We ran GLLB-SC on antifluorite Na2Se (space group #225) (remark: doubtful) and found that its reciprocal of the direction-averaged inverse hole effective mass is 1.085 m0.
We ran DFT-r2SCAN on AuInPdSb (space group #156) (on the lattice of InAuCuSb) and found that its DOS near E_F (about ±0.2 eV) is 0.399 states/eV per atom and its mean Fermi speed is 7.907 10⁵ m/s.
When rocksalt NTi (+1.6% uniaxial strain along [111]) is calculated with GFN1-xTB (tight binding), the strain energy per atom is 2.160 meV/atom and the uniaxial stress σ (positive in tension) is 4.224 GPa.
We ran DFT-r2SCAN on wurtzite OZn (space group #186) and found that its cell volume per atom is 11.9 Å³ per atom. Experiment gives it a volume of 11.80 Å³/atom (diffraction).
When WC-type NNb (space group #187) is calculated with PET-OMAD-S (machine-learned potential), the cell volume per atom is 10.7 Å³ per atom. Experiment gives it a volume of 10.44 Å³/atom (diffraction).
When CTaV (space group #156) is calculated with DFT-PBEsol, the stiffness matrix element C13 is 131.2 GPa, the stiffness matrix element C33 is 475.9 GPa, the stiffness matrix element C44 is 98.41 GPa, the directionally averaged bare plasma frequency is 2.582 eV, the free-carrier plasma energy in the ab plane is 2.518 eV and the ħω_p,c is 2.706 eV.
When ordered Mg0.5Zn0.5O (space group #156) (+1.5% uniaxial strain along [0001]) is calculated with DFT-PBEsol, the a is 3.252 Å, the c lattice constant is 5.207 Å, the density is 4.237 g/cm3, the average nearest-neighbour interatomic distance is 1.975 Å, the shortest bond length from O to its first coordination sphere is 1.966 Å and the distance from oxygen to the furthest atom in its first coordination sphere is 1.994 Å.
When CaF2 (space group Fm-3m) is calculated with PBE+D3(BJ), the cell volume per atom is 13.6 Å³ per atom. Measurements on it find a volume of 13.59 Å³/atom (diffraction).
We ran MACE-MPA-0 (machine-learned potential) on rock-salt YS (space group Fm-3m) and found that its cell volume per atom is 21.3 Å³ per atom. Experimentally, YS (Fm-3m) has a volume of 20.65 Å³/atom (diffraction).
We ran DFT-PBEsol on C6Ca (space group #221) and found that its lowest zone-center optical phonon frequency (negative if imaginary) is -821.8 cm⁻¹.
We ran DFT-PBEsol on hexagonal B2Hf and found that its stiffness matrix element C33 is 476.5 GPa, its stiffness matrix element C44 is 278.7 GPa, its Poisson's ratio from the Hill-averaged bulk and shear moduli is 0.134, its polycrystalline longitudinal elastic wave velocity v_l is 7.319 km/s, its polycrystalline transverse sound velocity is 4.760 km/s and its Debye temperature from elastic constants is 727.9 K. In experiments on it, the Poisson's ratio is 0.12 (AlB2 type) and the Debye temperature is 550 K.
We ran PET-MAD-S 1.6 (machine-learned potential) on ordered Cd0.5Zn0.5S (space group #156) and found that its cell volume per atom is 22.4 Å³ per atom.